Computed values

At the PET-MAD-S 1.6 (machine-learned potential) level, Rh7Al (Fm-3m) shows an E_f of -0.28 eV/atom. According to LDA, silicon ditelluride (Pa3̄, no. 205) has a density of states N(E) averaged over approximately EF ± 0.4 eV of 0.576 states/eV per atom. According to HISS, Fe2Ni9Sn (P4/mmm) has a magnetization M of 1.17 μB/atom. According to r2SCAN, Ti2O3 (Ia-3) (on the lattice of Mn2O3) has a magnetization M of 0.39 μB/atom. According to PET-OMAD-S (machine-learned potential), C14 YOs2 (P63/mmc) (+1.2% biaxial strain in the (0001) plane) has a strain energy Es of 3.691 meV/atom and a ⟨σ∥⟩ (tension positive) of 2.838 GPa. At the HSE06+BSE level, lead sulphide (Cmcm, no. 63) (at 8 GPa) shows an optical transition energy (median) of 3.159 eV. At the optB88-vdW level, Al₃BiTe₂ (I4/mmm, no. 139) (on the lattice of In3BiTe2) shows a density of states N(E) averaged over approximately EF ± 0.2 eV of 0.455 states/eV per atom. According to PBEsol, HfZr₇ (Immm, no. 71) (+2.4% biaxial strain in the (100) plane, other dimensions held) has a computed VBM–CBM gap of 0.00 eV. At the PBEsol level, Ti₄Al₂CN (P3̄1m, no. 162) (at 15 GPa) shows an average volume per atom of 12.2 Å³ per atom. At the r2SCAN level, TaTi2SiC4 (P3m1) (-4.5% biaxial strain in the (10-10) plane) shows a c-axis length of 10.39 Å, a mass density of 6.067 g/cc, an average nearest-neighbor distance ⟨dNN⟩ of 1.941 Å, a distance from carbon to the closest atom in its first coordination shell of 1.842 Å, a longest C–X distance (X = first-shell neighbor) of 2.086 Å and a relative change in the (101̄0) interplanar spacing of 4.234 %. According to HSE06, Mg₂PbZnTe₄ (Cm, no. 8) has an electron band mass of 0.34 m_e. According to PBEsol, Ba₂Zn₂Sn (C2/c, no. 15) has a bulk modulus B of 33 GPa. At the PET-MAD-S 1.6 (machine-learned potential) level, Sn₇S₆Se (R3̄, no. 148) (+1.5% biaxial strain in the (11-20) plane) shows an average volume per atom of 25.8 Å³ per atom. At the rVV10 level, Zn₈Te₃Se₅ (Cm, no. 8) shows an average volume per atom of 25.8 Å³ per atom. According to PET-OMAD-S (machine-learned potential), Zr₂MoC₂ (P4/mbm, no. 127) has a c44 of 128.9 GPa, a Poisson's ratio (Voigt–Reuss–Hill average) of 0.244, an aggregate compressional wave velocity VP of 7.162 km/s, a polycrystalline transverse sound velocity of 4.168 km/s and a θD^el of 591.7 K. At the HSE06 level, zinc(II) sulfide (P3m1, no. 156) (at 2 GPa) shows an average volume per atom of 19.5 Å³ per atom. Experiment gives ZnS (P63mc) at ambient pressure a volume of 19.81 Å³/atom (diffraction).